Calculated properties

With vdW-DF-C09, we obtain for tetragonal tungsten trioxide (No. 130) a lowest optical phonon at the zone centre (negative if imaginary) of -63.11 cm⁻¹.
With Stillinger-Weber (force field), we obtain for SeTeZn₂ (No. 115) an elastic constant C44 of 37.03 GPa, a Poisson's ratio (Hill average) of 0.315, a longitudinal speed of sound in a polycrystal of 4.636 km/s, a transverse speed of sound in a polycrystal of 2.409 km/s and an elastic Debye temperature of 272.2 K.
With GW (G0W0 from PBE), we obtain for LiNaSe (No. 216) a calculated band gap of 4.09 eV.
Calculations on hcp Fe (P63/mmc) (+1.5% biaxial strain in the (10-10) plane) with SevenNet-0 (machine-learned potential) yield a lowest optical phonon at the zone centre (negative if imaginary) of 119.8 cm⁻¹.
Calculations on As₃BGaIn (No. 156) with DFT (PBE) yield a density of states within about 0.2 eV of the Fermi level of 0.051 states/eV per atom, a shear modulus (Hill average) of 35.35 GPa, a Young's modulus (Hill average) of 89.69 GPa, an elastic constant C11 of 102.7 GPa, an elastic constant C12 of 43.13 GPa and an elastic constant C13 of 34.48 GPa.
Calculations on Nb₂ReTi (No. 10) (+2.4% equibiaxial strain in (001)) with DFT (PBEsol) yield a lowest optical phonon at the zone centre (negative if imaginary) of 138.7 cm⁻¹.
Calculations on GeN₄SiZn₂ (No. 7) (-1% [001] uniaxial strain) with DFT (LDA) yield an electron effective mass of 0.26 electron masses.
Calculations on LaNi4B4 (P42/n) with DFT (PBE) yield a formation energy of -0.38 eV per atom.
Calculations on Be₂S₃SeZn₂ (No. 156) with GW (G0W0 from PBE) yield a calculated band gap of 3.24 eV.
With DFT (PBEsol), we obtain for Hg₃Mg₂Se₅ (No. 44) a volume of 27.8 Å³ per atom.
Calculations on C₃Ge₃Si₅Zr (No. 6) (under 16 GPa) with PET-OMAD-S (machine-learned potential) yield a volume of 13.2 Å³ per atom.
With DFT (PBEsol), we obtain for wurtzite GaP (P63mc) (-1% uniaxial strain along [11-20]) an energy relative to the unstrained cell of 0.961 meV/atom and a uniaxial stress, positive in tension of -1.447 GPa.
With DFT (PBEsol), we obtain for AgPd2FeO4 (C2/m) (-3% biaxial strain in the (001) plane, other dimensions held) (remark: doubtful) an energy relative to the unstrained cell of 31.78 meV/atom.
With vdW-DF2, we obtain for Cd₃Pd (No. 221) (-1.5% [001] uniaxial strain) a density of states within about 0.2 eV of the Fermi level of 0.330 states/eV per atom, a mean Fermi velocity of 11.59 10⁵ m/s, an energy relative to the unstrained cell of 0.657 meV/atom and a uniaxial stress, positive in tension of -0.548 GPa.
With optB88-vdW, we obtain for Bi3Sb (Cm) (+0.75% uniaxial strain along [100]) (remark: doubtful) a density of states within about 0.2 eV of the Fermi level of 0.089 states/eV per atom.
With DFT (PBEsol), we obtain for KNi₂Se₂ (No. 139) (+1% equibiaxial strain in (001)) a strain normal to the (001) plane of -1.455 %.
Calculations on CHf₂N₂Zr (No. 12) (ordered variant in Immm) with DFT (PBEsol) yield a density of states within about 0.4 eV of the Fermi level of 0.266 states/eV per atom.
With PET-OMat-S (machine-learned potential), we obtain for MgPb₂SeTe₂ (No. 164) a formation energy of -0.60 eV per atom.
With AM05, we obtain for TaRuCN (R3m) (on the lattice of TaTiCN) a calculated smallest direct gap of 0.597 eV.
With DFT (PBE), we obtain for Pb3Si3N8 (R3) (remark: doubtful: the gap is so narrow that the bands may be inverted) an electron effective mass of 0.14 electron masses.
Calculations on BiBr₉Cs₃Sb (No. 156) (+2.4% [11̄00] uniaxial strain) with HSE06@PBE yield a calculated band gap of 2.97 eV.
With DFT (PBEsol), we obtain for N₈Si₆Sr (No. 44) a volume of 11.8 Å³ per atom. Measurements on N8Si6Sr (Imm2) find a volume of 11.64 Å³/atom (diffraction).
Calculations on AuCs₂F₄ (No. 139) (+2.4% equibiaxial strain in (001), other strain components zero) with DFT (PBEsol) yield a calculated band gap of 0.00 eV.
Calculations on GeNi₂Si (No. 11) with MACE-MPA-0 (machine-learned potential) yield a lowest optical phonon at the zone centre (negative if imaginary) of 121.8 cm⁻¹.